DFT results

Li5Cl4Br in R-3m by PET-OMat-S (machine-learned potential) (remark: without LO-TO splitting) => top zone-centre optical mode 384 1/cm [lab value: LiBr0.2Cl0.8 (alloy, Fm-3m): highest zone-centre phonon 189 cm⁻¹ (film, 295 K, far-infrared transmission minimum)]
3C-SiC in F-43m, at 2.5 GPa by PW91 (remark: without LO-TO splitting) => top zone-centre optical mode 784 1/cm [lab value: SiC (3C (zinc blende), F-43m) at ambient pressure: highest zone-centre phonon 797.5 cm⁻¹ (292 K, FTIR reflectance)]
cubic In₅CuSe₈ in F4̄3m, no. 216 by SevenNet-l3i5 (machine-learned potential) => bulk modulus 53 GPa
InAlP2 in P-4m2, +1% biaxial strain in the (001) plane by GW (G0W0@PBE) => calculated smallest direct gap 2.003 eV [lab value: Al0.5In0.5P (alloy, F-43m): smallest direct gap 2.69 eV (film, 5 K)]
Hg6SSe5 in P3m1 by PET-MAD-S 1.6 (machine-learned potential) => bulk modulus 48 GPa
FeCa₂O₃Cl, atomically thin sheet, strained -1% along both in-plane axes by PBE (remark: doubtful) => strain energy per atom 2.387 meV atom⁻¹
ZrGeSiO6 in P2 by rigid-ion Morse (force field) => mean atomic volume 19 Å³ per atom
LaBiFe2O6 in R3, -1.5% biaxial strain in the (11-20) plane by PET-OMat-S+D3(BJ) (machine-learned potential) => mean atomic volume 12 Å³ per atom
Sn₃Se₄S₂, atomically thin sheet by PBE => calculated energy gap 1.0 eV
tetragonal CoRu₂W in P4/mmm, no. 123 by PBEsol => mass density 14.15 g/cc, mean nearest-neighbour (NN) spacing 2.640 angstrom, a-axis lattice constant 3.747 angstrom, lattice constant c 3.719 angstrom, ⟨dNN⟩ (W site, 12-fold coordination) 2.643 angstrom
monoclinic Hg₂SSe in Cm, no. 8, (001) in-plane biaxial strain of +1.2% by PBEsol => a-axis lattice constant 15.91 angstrom, b-axis length 4.307 angstrom, lattice constant c 7.317 angstrom, mass density 7.734 g/cc, mean nearest-neighbour (NN) spacing 2.589 angstrom, minimum distance from Se to its nearest neighbors 2.648 angstrom
monoclinic Al₂Ga₂InYN₆ in Cm, no. 8 by HSE06@PBE => calculated energy gap 2.7 eV